Computed values

In experiments on CO (P213), the highest zone-centre phonon is 2139 cm⁻¹ (Raman scattering). HSE06+D3 predicts that α-carbon monoxide (remark: without LO-TO splitting) has an ω_max(Γ) of 2235 1/cm.